Simulation summary

Experiment gives InSb (F-43m) a formation enthalpy of -30.5 kJ/mol (298.15 K). We ran PET-OMat-S (machine-learned potential) on orthorhombic InSb (#71) and found that its formation energy is 0.00 eV/atom. When a free-standing 2D crystal of HfZrSe10 (ε_biax = +1% in plane) is calculated with DFT (PBEsol), the energy relative to the unstrained cell is 1.925 meV/atom and the mean in-plane stress, positive in tension is 0.839 N/m. When orthorhombic GeO (#36) (at a pressure of 1 GPa) is calculated with DFT-LDA, the hole mass (harmonic mean over directions) is 1.023 m_e. When hexagonal Cu5Pt3 (#187) is calculated with SevenNet-0 (machine-learned potential), the bulk modulus is 165 GPa. When orthorhombic FePtPdNi (#47) is calculated with DFT (PBEsol), the lattice constant a is 3.623 Å, the lattice constant b is 3.786 Å, the lattice constant c is 3.806 Å, the density is 13.23 g/cm³ and the mean distance to the nearest neighbour is 2.620 Å. In experiments on unstrained LaAlO3 (R-3c), the band gap is 5.6 eV (single crystal, optical measurement). When cubic perovskite LaAlO3 (uniaxial strain ∥ [001]: +3%, transverse dimensions constant) is calculated with DFT (PBEsol), the computed smallest direct gap is 3.266 eV. Experiment gives PbTiO3 (Pm-3m) a C11 of 234 GPa (cubic paraelectric, 783 K) and a C44 of 62 GPa (cubic paraelectric, 783 K). Experiment gives PbTiO3 (P4mm) a Young's modulus of 81 GPa (298 K). Experiment gives PbTiO3 (perovskite, P4mm) a Poisson's ratio of 0.2 (ceramic, approximate). We ran MACE-MPA-0 (machine-learned potential) on cubic PbTiO3 (#221) and found that its shear modulus (Hill average) is 89.13 GPa, its Young's modulus (Hill average) is 228.8 GPa, its elastic constant C11 is 285.6 GPa, its elastic constant C12 is 121.3 GPa, its elastic constant C44 is 94.11 GPa and its Poisson's ratio (Hill average) is 0.283. When a free-standing 2D crystal of CuZnPCl is calculated with DFT (PBE), the magnetic moment is 0.12 μB/atom.